Simulation summary

| formula | symmetry | functional | remark | formation energy per atom [eV atom⁻¹] | experiment |
|---|---|---|---|---|---|
| In3BP3As | Cm | DFT-r2SCAN | - | -0.14 | - |
| WMo2Al | Ama2 | OFR2 | doubtful: it includes the strain energy of another functional's geometry | -0.19 | - |
| Ta3Nb3Ir2 | R32 | WC | doubtful: it includes the strain energy of another functional's geometry | -0.45 | - |
| FeAsS4 | C2/m, monoclinic | DFT-r2SCAN | not the ground state; doubtful: it includes the strain energy of another functional's geometry | -0.25 | - |
| CaRuIrSi2 | I-4m2, tetragonal | DFT-r2SCAN | - | -0.93 | - |
| AuRhTe2 | R-3m, rhombohedral | DFT-PBEsol | - | -0.17 | - |
| CaScNi2As2 | P-3m1, trigonal | MS1 | doubtful: it includes the strain energy of another functional's geometry | -0.90 | - |
| Li5H4F | R-3m, rhombohedral | SevenNet-l3i5 (machine-learned potential) | - | -0.89 | - |
| CuGePS | R3m | DFT (LDA) | - | -0.29 | - |
| InAlO3 | P2_1/m, monoclinic | DFT-PBEsol | - | -2.35 | - |
| InB4N2As3 | R3m | DFT-HSE06 | doubtful: it includes the strain energy of another functional's geometry | 0.14 | - |
| ordered PbS0.2Te0.8 | R-3m, rhombohedral | r²SCAN+rVV10 | doubtful: it includes the strain energy of another functional's geometry | -0.53 | - |
| Fe3PbSi2 | P-6m2, hexagonal | DFT-HSE06 | - | 0.19 | - |
| FeSi-type PtAl | - | DFT-r2SCAN | - | -1.11 | formation enthalpy = -199.9 kJ/mol (quoted from the de Boer and Pretorius compilations) |
| CaAg3Zn2 | P6/mmm | BEEF-vdW | doubtful: it includes the strain energy of another functional's geometry | -0.14 | - |
| half-Heusler ZrPtSn | - | MS2 | - | -1.12 | - |